First-principles data

* calcium silver indium selenide (CaAgInSe₃) (space group Cm): r²SCAN calculated band gap 0.8 eV
* AlTaO4 (space group I41md): WC calculated band gap 2.7 eV
* NbSiP (space group P4/nmm), +3% shear strain between [001] and [110]: HSE06 calculated band gap 0.0 eV
* rubidium mercury selenide (Rb₂HgSe) (space group Fm3̄m), at the lattice parameters of Cs₂HgSe: evGW0@r2SCAN calculated band gap 3.0 eV
* rubidium rhodium hydride (Rb₃RhH₆) (space group Fm3̄m): WC calculated band gap 3.0 eV
* tantalum phosphide (Ta₂P₃) (space group P6̄m2), at the lattice parameters of Mo₂P₃: r2SCAN+SOC calculated band gap 0.0 eV
* AlCsC₂S₆ (space group R3̄): mBJ calculated band gap 1.8 eV
* magnesium iron oxide (MgFe₂O₃) (space group C2/m): r2SCAN+rVV10 (remark: not the ground state) calculated band gap 0.5 eV
* ordered Na₀.₅Li₁.₅SnO₃ (space group P1): HSE06 calculated band gap 4.0 eV
* lanthanum chromium molybdenum oxide (La₂CrMoO₈) (space group C2), +3% [001] uniaxial strain: HSE06 calculated band gap 2.4 eV
* gamma-InSe (space group R3m): GW (G0W0@HSE06) calculated band gap 1.6 eV [expt.: band gap 1.26 eV (γ, single crystal, 300 K, direct)]
* ordered Ga₀.₄Al₀.₆P (space group R3m), 4 GPa: r2SCAN+rVV10 calculated band gap 1.7 eV
* intermetallic NbPt₂ (space group Immm), -1.6% isotropic strain within the (001) plane: r2SCAN+SOC calculated band gap 0.0 eV
* tin titanium oxide (SnTiO₃) (space group P2₁/m), +2.4% isotropic strain within the (010) plane: HSE06 calculated band gap 3.2 eV [expt.: unstrained SnTiO3 (R-3): band gap 1.82 eV (powder, diffuse reflectance)]
* LaTi2GaC (space group P4/mmm): HSE06 calculated band gap 0.0 eV
* RbPBr₆ (space group C2/m), -1.5% isotropic strain within the (001) plane: TPSSh calculated band gap 1.4 eV